Task: estimate the PET-OMat-S+D3(BJ) (machine-learned potential) result for double perovskite Ba2YNbO6 (uniaxial strain ∥ [111]: +1.5%).
Answer: volume 15 Å³ per atom
In experiments on unstrained Ba2YNbO6 (Fm-3m), the volume is 14.99 Å³/atom (diffraction).

Task: estimate the LDA result for Na8InHg3Pb4 (P-6m2) (+3% biaxial strain in the (0001) plane).
Answer: volume 28 Å³ per atom

Task: estimate the SevenNet-l3i5 (machine-learned potential) result for Ag3 Cl5 Cu2 (C2/m, monoclinic) (-1% isotropic strain within the (010) plane).
Answer: volume 24 Å³ per atom

Task: estimate the SevenNet-l3i5 (machine-learned potential) result for GeSi3O8 (P3m1).
Answer: volume 18 Å³ per atom

Q: What does PBE give for V (Im-3m, cubic)?
A: The volume is 13 Å³ per atom.
As measured, V (Im-3m) has a volume of 13.83 Å³/atom (diffraction).

Task: estimate the PBE+D3(BJ) result for WMo3S6Se2 (Cm).
Answer: volume 18 Å³ per atom

Q: What does optB88-vdW give for Cr1 S2 Se2 Ta1 (P3m1, trigonal)?
A: The volume is 20 Å³ per atom.

Q: What does PET-MAD-S 1.6+D3(BJ) (machine-learned potential) give for ScBi2SbTe6 (R3m) (+1.2% biaxial strain in the (0001) plane)?
A: The volume is 33 Å³ per atom.

Task: estimate the PBEsol result for Ta3As5 (P4/mmm).
Answer: volume 17 Å³ per atom

Task: estimate the PBE+U result for Al1 Gd3 S7 Zn1 (P63, hexagonal).
Answer: volume 22 Å³ per atom

Q: What does MACE-MPA-0 (machine-learned potential) give for cubic Laves phase LaAl2 (Fd-3m)?
A: The volume is 22 Å³ per atom.

Task: estimate the PET-OMAD-S (machine-learned potential) result for cubic Na3SbSe4 (I-43m, cubic).
Answer: volume 25 Å³ per atom
Measurements on Na3SbSe4 (I-43m) find a volume of 26.38 Å³/atom (diffraction).